{"compound": "V4Ru8Ga3Si", "space_group": "Pmmm", "system": "-2% uniaxial strain along [010]", "method": "DFT-PBEsol", "near-Fermi-level density of states (DOS, window half-width ≈ 0.4 eV) [states/eV per atom]": 0.555, "elastic strain energy [meV atom⁻¹]": 5.434, "σ_uniaxial (tensile > 0) [GPa]": -6.499}
{"compound": "MnMo7", "space_group": "P4/mmm", "method": "rVV10", "net spin moment [Bohr magnetons per atom]": 0.19}
{"compound": "RbCuC2", "space_group": "P42/mmc", "method": "rSCAN", "formation enthalpy [eV per atom]": 0.20}
{"compound": "SbAuF6", "space_group": "R-3", "method": "DFT-r2SCAN", "calculated electronic band gap [eV]": 0.73}
{"compound": "ScCo2TaO6", "space_group": "R3", "method": "DFT-PBEsol", "remark": "doubtful: the cells may be in different spin or electronic states, so their differences needn't come from the stated change", "V/N [A^3/atom]": 10.3}
{"compound": "NaHg2GaS4", "space_group": "P1", "method": "DFT-PBEsol", "effective mass of electrons [m_0]": 0.10}
{"compound": "MgPbZnSe3", "space_group": "P3m1", "method": "TM", "remark": "doubtful: the cell isn't fully relaxed", "V/N [A^3/atom]": 22.2}
{"compound": "Y2PbSi", "space_group": "Amm2", "system": "cell parameters taken from Y2SiGe", "method": "MACE-MPA-0 (machine-learned potential)", "bulk modulus K [GPa]": 123}
{"compound": "silicon(IV) selenide", "space_group": "P21/c", "system": "uniaxially strained by -3% along [010]", "method": "DFT-HSE06", "a-axis lattice constant [Å]": 7.957, "b lattice parameter [Å]": 7.763, "c [Å]": 16.07, "density [g/cm³]": 3.810, "average nearest-neighbour interatomic distance [Å]": 2.281, "minimum first-shell coordination distance d_min of Se [Å]": 2.275, "measured": "unstrained SiSe2 (Ibam): density 3.65 g/cm³"}
{"compound": "Ag8In3Sn", "space_group": "R3m", "system": "+1% uniaxial strain along [0001]", "method": "DFT-r2SCAN", "calculated electronic band gap [eV]": 0.00}
{"compound": "Ca3GeSe4", "space_group": "P4/mmm", "method": "GLLB-SC", "effective mass of electrons [m_0]": 0.19}
{"compound": "SiGe3", "space_group": "P3m1", "system": "(0001) plane strained biaxially by +3%", "method": "DFT (LDA)", "V/N [A^3/atom]": 22.3}
{"compound": "CsRbOsO4", "space_group": "I-4", "system": "I-4-ordered, unlike-pair fraction 78%", "method": "DFT (LDA)", "effective mass of electrons [m_0]": 2.61}
{"compound": "C7H6FN3O4S2", "space_group": "P1", "system": "+2.4% biaxial strain in the (001) plane", "method": "rVV10", "remark": "doubtful", "hole eff. mass (directional harmonic avg.) [m_0]": 8.542}
{"compound": "PbZn3Te4", "space_group": "R3m", "method": "DFT-HSE06", "calculated electronic band gap [eV]": 1.26}
{"compound": "C10Br8", "space_group": "P21/c", "method": "HSE06+D3(BJ)", "calculated electronic band gap [eV]": 2.75}
{"compound": "Ti3NbB4", "space_group": "R-3m", "method": "DFT-r2SCAN", "near-Fermi-level density of states (DOS, window half-width ≈ 0.2 eV) [states/eV per atom]": 0.472}
{"compound": "PbNiBiF", "space_group": "P4/nmm", "system": "uniaxially strained by -0.75% along [001]", "method": "DFT-PBEsol", "remark": "doubtful: the k-mesh, or the interpolation on it, may be too coarse", "near-Fermi-level density of states (DOS, window half-width ≈ 0.2 eV) [states/eV per atom]": 0.639}
{"compound": "Ti3Pt", "space_group": "Cmcm", "method": "N12", "near-Fermi-level density of states (DOS, window half-width ≈ 0.2 eV) [states/eV per atom]": 1.161}
{"compound": "FeSi-type chromium monogermanide", "method": "DFT-PBEsol", "a-axis lattice constant [Å]": 4.700, "density [g/cm³]": 7.971, "average nearest-neighbour interatomic distance [Å]": 2.379, "minimum first-shell coordination distance d_min of Cr [Å]": 2.379, "largest Cr–ligand distance in the first coordination shell [Å]": 2.883, "measured": "a = 4.8 Å (FeSi type (B20))"}
{"compound": "Ga5Al3Se7S", "space_group": "P3m1", "system": "at 0.5 GPa", "method": "mTASK", "hole eff. mass (directional harmonic avg.) [m_0]": 1.849}
{"compound": "Sc3CuO", "space_group": "Cmcm", "system": "at 6 GPa", "method": "MACE-MPA-0 (machine-learned potential)", "V/N [A^3/atom]": 15.3}
{"compound": "TiTaRe4", "space_group": "F-43m", "method": "SevenNet-0 (machine-learned potential)", "remark": "without LO-TO splitting", "ω_max(Γ) [1/cm]": 269}
{"compound": "K2NiF4-type La2NiO4", "system": "uniaxially strained by +3% along [001]", "method": "DFT-r2SCAN", "remark": "not the ground state", "net spin moment [Bohr magnetons per atom]": 0.28}
{"compound": "Fe2PdCo6", "space_group": "C2/m", "method": "DFT-PBEsol", "formation enthalpy [eV per atom]": 0.05}
{"compound": "In7GaP2As6", "space_group": "Pmm2", "method": "DFT-r2SCAN", "a-axis lattice constant [Å]": 4.242, "b lattice parameter [Å]": 8.488, "c [Å]": 12.02, "density [g/cm³]": 5.314, "average nearest-neighbour interatomic distance [Å]": 2.558}
{"compound": "selenious anhydride", "space_group": "Pmc21", "method": "HSE06+D3", "calculated electronic band gap [eV]": 5.18}
{"compound": "MnRu5Si4", "space_group": "P4/mmm", "method": "DFT-PBEsol", "remark": "not the ground state", "θ_D from the mean sound velocity [K]": 517.0}
{"compound": "ZrVSi2O7", "space_group": "C2", "system": "spin polarisation off", "method": "DFT (LDA)", "calculated electronic band gap [eV]": 0.00}
{"compound": "AgBSe2", "space_group": "C2/c", "method": "DFT-PBEsol", "effective mass of electrons [m_0]": 0.38}
{"compound": "Y4LaSb5", "space_group": "I4/m", "method": "mBEEF", "remark": "doubtful: it includes the strain energy of another functional's geometry", "formation enthalpy [eV per atom]": -1.31}
{"compound": "Ag3P11", "space_group": "Cm", "system": "(100) plane strained biaxially by -1%", "method": "PET-OMat-S (machine-learned potential)", "V/N [A^3/atom]": 20.5, "measured": "unstrained Ag3P11 (Cm): volume 20.31 Å³/atom (diffraction)"}